Computed values

Experiment gives FeB (Pnma) a volume of 8.23 Å³/atom (300 K, diffraction). PET-OMat-S (machine-learned potential) gives beta-FeB [Pnma, #62] a volume per atom of 8 Å³ per atom.
GGA-PBE gives the (11-20) facet of IrAuIn4 [R-3m, #166] (9.2 Å film) a surface energy of 0.7 J/m2.
When TiO2 (rutile, P42/mnm) is measured, the mean surface energy is 2.2 J/m² (anhydrous surface). SevenNet-0+D3(BJ) (machine-learned potential) gives the (110) facet of rutile TiO2 (6.5 Å film) a surface energy of 0.7 J/m2.
GGA-PBE predicts that the (11-20) surface of BaAg2S2 [P-3m1] (8.8 Å film) has an electron affinity (EA) of 3.0 eV.
In experiments on SiO2 (amorphous), the ionisation energy is 9.4 eV. PBE+D3(BJ) gives the (001) facet of stishovite (SiO2) (8.1 Å film) an E_vac − E_VBM of 6.8 eV.
LDA predicts that a (10-10)-oriented film of GaAs (about 10 Å thick, with P for the outermost As) has an E_vac − E_VBM of 5.4 eV.
r²SCAN gives the (100) facet of Rb2SiBrI5 [I4mm, #107] (11.8 Å film) an electron affinity (EA) of 5.2 eV.
PW91 predicts that the (010) facet of YZrPt2 [Amm2, #38] (5.3 Å film) (remark: doubtful: it includes the strain energy of another functional's geometry) has a surface energy of 1.6 J/m2.
GGA-PBEsol predicts that ordered Cs2Sn0.5Ge0.5I3.5Cl2.5 [P1, #1] has an average electron effective mass of 0.39 mₑ.
GGA-PBEsol predicts that ordered Hf0.5Zr0.5GeO4 [I-4, #82] has an average electron effective mass of 0.83 mₑ.
HSE06 predicts that the (11-20) facet of SnGe2SeTe2 [P3m1, #156] (6.4 Å film) (remark: doubtful: the cell's symmetry or starting geometry may have kept it from a lower structure) has an E_vac − E_VBM of 5.1 eV.
WC gives the (11-20) facet of Ga3P2As [P3m1, #156] (7.8 Å film) an E_vac − E_VBM of 5.2 eV.
PW91 gives the (0001) surface of Sn3Bi2 [P-3m1] (21.0 Å film) (remark: doubtful: the k-mesh, or the interpolation on it, may be too coarse) a mean density of states in a window of roughly ±0.2 eV centred on EF of 0.491 states/eV per atom.
LDA predicts that ordered InBr0.5I0.5 [Amm2, #38] has a heat of formation of -0.8 eV per atom.
GGA-PBEsol predicts that LiFe6Ge4 [R-3m, #166] has a mean density of states in a window of roughly ±0.4 eV centred on EF of 0.739 states/eV per atom and a largest local magnetic moment (spin contribution) of 1.849 μB.
GGA-PBE predicts that the (10-10) facet of MgAl [R-3m, #166] (4.4 Å film) has a surface energy of 0.8 J/m2.
LDA gives VSnS4 [P2/m, #10] a heat of formation of -0.7 eV per atom.
When ZnS (phase not stated) is measured, the electron affinity is 3.82 eV (300 K). LDA gives the (10-10) facet of 6H-ZnS [P63mc, #186] (11.1 Å film) an electron affinity (EA) of 4.6 eV.
When SnO (P4/nmm) is measured, the optical gap is 4.2 eV (nanostructure, 1 layer, electron energy-loss onset). r²SCAN+D3(BJ) gives a two-dimensional structure of α-SnO [P4/nmm, #129] (4 layers) a calculated VBM–CBM gap of 0.3 eV.
AM05 predicts that As substituting for Sn in L12 LaSn3 [Pm-3m] (1 in 24) has a mean density of states in a window of roughly ±0.4 eV centred on EF of 0.561 states/eV per atom.
PET-OMat-S (machine-learned potential) predicts that a substitutional silver impurity at the rhodium site (Ag(Rh)) in LiRh2As [Fm-3m, #225] (1 in 16) has a ΔE_sub of 1.8 eV.
WC gives a substitutional oxygen impurity at the carbon site (O(C)) in Ti5C2N3 [C2/m, #12] (1 in 6) a mean density of states in a window of roughly ±0.4 eV centred on EF of 0.345 states/eV per atom.
r²SCAN gives the (11-20) facet of θ-TaN [P-6m2, #187] (4.4 Å film) a mean density of states in a window of roughly ±0.2 eV centred on EF of 1.014 states/eV per atom.
revTPSS gives the (001) facet of sellaite (MgF2) (7.7 Å film) (remark: doubtful: it includes the strain energy of another functional's geometry) a surface energy of 1.0 J/m2.